| compound | symmetry | case | experiment | method | result |
|---|---|---|---|---|---|
| MgCd3S2Se2 | R3m | +3% biaxial strain in the (0001) plane, other dimensions held | - | HSE06 | calculated direct band gap 1.255 eV; elastic strain energy 17.78 meV/atom; mean in-plane stress σ_∥ (positive = tensile) 4.523 GPa |
| Ag2SnS2Te | Cmc21 | - | - | TASK | calculated direct band gap 1.074 eV |
| strontium gold oxide SrAuO2 | C2/m | -1% strain applied along the [010] axis | - | evGW@r²SCAN | calculated direct band gap 3.953 eV |
| HP1-SiS2 | - | - | - | r²SCANh | calculated direct band gap 4.473 eV |
| rubidium aluminum phosphide RbAlP | C2/m | +0.8% strain applied along the [010] axis | - | GLLB-SC | calculated direct band gap 2.011 eV |
| beta-quartz SiO2 | - | - | SiO2 (P42/mnm): optical gap = 8.75 eV (single crystal, 290 K, optical absorption threshold) | M05-2X | calculated direct band gap 10.93 eV |
| SnGeSSe | Pm | - | - | GW (G0W0 from r²SCAN) | calculated direct band gap 1.056 eV |
| Nb2Co2SiGe | P-4m2 | -2.4% strain applied along the [001] axis | - | DD-r²SCANH | calculated direct band gap 1.598 eV |
| In5Al3P4Sb4 | R3m | -0.8% biaxial strain in the (0001) plane | - | HSEsol | calculated direct band gap 0.246 eV; elastic strain energy 1.411 meV/atom; mean in-plane stress σ_∥ (positive = tensile) -1.057 GPa |
| pyrite-type GeN2 | - | (001) in-plane biaxial strain of +0.5% | - | HSEsol | calculated direct band gap 4.234 eV |
| Zn2Cd4Se3Te3 | Cm | - | - | optB88-vdW | calculated direct band gap 0.495 eV |
| zirconium platinum sulfide ZrPt2S6 | C2/m | -1% strain applied along the [010] axis | - | HSE06+D3 | calculated direct band gap 1.960 eV; elastic strain energy 1.126 meV/atom; tension-positive uniaxial stress -1.724 GPa |